cubic Al12Cd4Mg13 in I-43m, No. 217 by r²SCAN => energy of formation 0.02 eV/atom
cubic K4S3SeSi in P-43n, No. 218 by r2SCAN+rVV10 => density 2.32 g/cm³, energy above competing phases 4 meV/atom, cohesive energy 3.63 eV/atom
hexagonal Co3SiW2(20-23) surface in P6_3/mmc, No. 194 by r²SCAN => surface energy 3.11 J/m2
LiZn2AlS4 in Pc by r²SCAN => density 3.10 g/cm³, energy above competing phases 10 meV/atom, cohesive energy 3.71 eV/atom
hexagonal Be4ReW in P6_3mc, No. 186 by r²SCAN => energy of formation -0.40 eV/atom
tetragonal Pt6TiZn in P4/mmm, No. 123 by r²SCAN => bulk modulus 247 GPa
InSb-IV in Cmcm by r2SCAN+rVV10 => volume 27.9 Å³/atom; vs measured: InSb (F-43m): volume = 33.85 Å³/atom (diffraction)
triclinic BCsK2S5Sn in P-1, No. 2 by r2SCAN+rVV10 => shear modulus 8 GPa, Young's modulus 21 GPa
monoclinic Br6K3Sc in P2_1/c, No. 14 by HSE06 => calculated band gap 4.82 eV
tetragonal HfO12Pb4Ti3 in I4mm, No. 107 by r²SCAN => energy of formation -2.59 eV/atom
hexagonal As3Ca2Sr3(10-10) surface in P6_3/mcm, No. 193 by r2SCAN+rVV10 => surface energy 0.80 J/m2
Cs2HfO3 in Pnma by r2SCAN+rVV10 => shear modulus 10 GPa, Young's modulus 27 GPa